Computed values

With bond-order (force field), we obtain for ordered Cd0.5Zn0.5Te (P3m1) (uniaxial strain ε = -1.5% along [11-20]) a volume per atom of 30.5 Å³ per atom.
Calculations on HfLu (P-6m2) with MACE-MPA-0 (machine-learned potential) yield a volume per atom of 25.2 Å³ per atom.
Calculations on AgCuSnBi (P3m1) with GGA-PBEsol yield a volume per atom of 21.7 Å³ per atom.
Calculations on Co2NiIn (I4/mmm) (+2.4% equibiaxial strain in (001)) with PET-OMat-S (machine-learned potential) yield a volume per atom of 13.3 Å³ per atom.
With GGA-PBEsol, we obtain for Au2In (P6_3/mmc) a volume per atom of 18.6 Å³ per atom.
As measured, ZnS (R3m) has a volume of 19.85 Å³/atom (15-layer polytype, diffraction). With DFT-LDA, we obtain for 15R-ZnS (initial structure: R3m, variant 2) a volume per atom of 18.6 Å³ per atom.
In experiments on WSnO4 (Pnna), the volume is 13.65 Å³/atom (diffraction). With GGA-PBEsol, we obtain for α-WSnO4 a volume per atom of 13.6 Å³ per atom.
With PW91, we obtain for In4As3P (P-43m) (+2.4% biaxial strain in the (001) plane) a volume per atom of 29.2 Å³ per atom.